DFT results

formula & symmetry & system & functional & remark & result & measured \\
\hline
MnNi2 & Cm & - & SevenNet-0 (machine-learned potential) & - & G$_{VRH}$ 45.01 GPa; E$_{Hill}$ 122.8 GPa; ν$_{VRH}$ 0.364; polycrystalline longitudinal elastic wave velocity v$_{l}$ 5.054 km/s; polycrystalline transverse sound velocity 2.335 km/s; elastic Debye temperature θ$_{D}$ 346.4 K & - \\
PbBi$_{2}$S$_{4}$ & R$\bar{3}$m & - & rev-vdW-DF2 & - & m$_{e}$* 0.21 m₀ & - \\
Sc$_{2}$Au$_{2}$Ag$_{3}$ & C2/m & using the Sc$_{2}$Au$_{2}$Zn$_{3}$ cell parameters & DFT-LDA & - & DOS near E$_{F}$ (about ±0.2 eV) 0.703 states/eV per atom & - \\
Ga2Al2PSb3 & C2 & on the lattice of Ga2Al2AsSb3 & GGA-PBEsol & - & bulk modulus B$_{0}$ 52 GPa & - \\
Rb$_{2}$PbHfSe$_{4}$ & P2/m & - & GGA-PBEsol & doubtful & m$_{e}$* 0.51 m₀ & - \\
Ag$_{4}$MoTe$_{4}$ & I$\bar{4}$2m & - & HSE & - & largest local magnetic moment (spin contribution) 1.851 μB & - \\
CsCl-type MnPd & - & biaxial ε$_{∥}$ = -1.2%, (001) plane & OFR2 & not the ground state & magnetic moment 2.24 μ_B/atom & - \\
tantalum(IV) selenide (TaSe$_{2}$) & Fmm2 & - & HSE12 & - & DOS near E$_{F}$ (about ±0.2 eV) 0.597 states/eV per atom; Fermi-surface average of v$_{F}$ 3.595 10⁵ m/s & - \\
ZnWO4 & P2/c & +1% biaxial strain in the (010) plane & r²SCAN & - & V/N 11.1 Å³/atom & unstrained ZnWO4 (P2/c): volume 11.03 Å³/atom (diffraction) \\
Cr$_{3}$GaTiSe$_{8}$ & R3m & ++− spin pattern & AM05 & - & magnetic moment 0.23 μ_B/atom & - \\
MgRuIrSn & F-43m & - & r²SCAN & - & C44 115.8 GPa; ν$_{VRH}$ 0.266; polycrystalline longitudinal elastic wave velocity v$_{l}$ 5.321 km/s; polycrystalline transverse sound velocity 3.006 km/s; elastic Debye temperature θ$_{D}$ 398.7 K & - \\
GdSn3 & P4/mmm & -1.5% uniaxial strain along [110], other dimensions held & GGA-PBEsol & - & mean nearest-neighbor separation 3.238 angstrom; distance from gadolinium to the closest atom in its first coordination shell 3.238 angstrom; first-shell Gd bond distance (max.) 3.287 angstrom & - \\
ordered Al$_{0.5}$Ga$_{0.5}$Br$_{3}$ & Fm$\bar{3}$m & - & HSE & - & computed bandgap energy 0.00 eV & - \\
ZnMoF$_{6}$ & P4/mmm & P4/mmm ordering, 33% unlike pairs & GGA-PBEsol & - & DOS near E$_{F}$ (about ±0.4 eV) 0.353 states/eV per atom; degree of spin polarisation around E$_{F}$ 54.45 %; largest local magnetic moment (spin contribution) 1.417 μB; energy difference ΔE with respect to the Fm$\bar{3}$m ordered configuration 147.0 meV atom⁻¹ & - \\
BaCr$_{2}$O$_{5}$ & Pmmn & under uniaxial strain of +3% in the [001] direction & HSE & - & computed lowest direct bandgap 2.831 eV; strain energy E$_{s}$ 2.051 meV atom⁻¹; applied uniaxial stress (σ > 0 for tension) 1.578 GPa & - \\
Hf2VGe2 & P4/mbm & - & r²SCAN & - & DOS near E$_{F}$ (about ±0.2 eV) 0.477 states/eV per atom; G$_{VRH}$ 96.95 GPa; E$_{Hill}$ 241.1 GPa; C11 260.2 GPa; C12 114.4 GPa; C13 102.7 GPa & - \\
lanthanum(III) oxide (La$_{2}$O$_{3}$) & Pnma & - & GGA-PBEsol & - & bulk modulus B$_{0}$ 107 GPa & La2O3 (P-3m1): bulk modulus 113 GPa (powder, high-pressure equation of state) \\
Hf$_{2}$WS$_{2}$Se$_{4}$ & P3m1 & under uniaxial strain of -1.2% in the [1$\bar{1}$00] direction & rev-vdW-DF2 & - & V/N 22.8 Å³/atom & - \\
B$_{5}$NAs$_{4}$ & R3m & - & GGA-PBEsol & - & formation enthalpy 0.10 eV per atom & - \\
Mg2ZrTiO6 & R3 & +1% biaxial strain in the (11-20) plane & GGA-PBEsol & - & median energy of optical transitions 7.016 eV; strain energy E$_{s}$ 1.749 meV atom⁻¹; half-trace of the in-plane stress tensor (compression negative) 2.839 GPa & - \\
Rb$_{3}$VTe$_{4}$ & I$\bar{4}$3m & using the K$_{3}$VTe$_{4}$ cell parameters & HSE & - & computed bandgap energy 1.45 eV & - \\
C$_{6}$H$_{6}$AlIO$_{2}$ & P$\bar{1}$ & 1 GPa & r2SCAN+D3(BJ) & doubtful & hole effective mass (harmonic mean over directions) 2.285 m₀ & - \\
Hf$_{3}$TaC$_{4}$ & Pm$\bar{3}$m & - & PET-MAD-S 1.6 (machine-learned potential) & - & V/N 12.1 Å³/atom & - \\
Ge2Zn2SeTe3 & P3m1 & on the lattice of Sn2Zn2SeTe3 & r2SCAN+rVV10 & - & computed bandgap energy 0.25 eV & - \\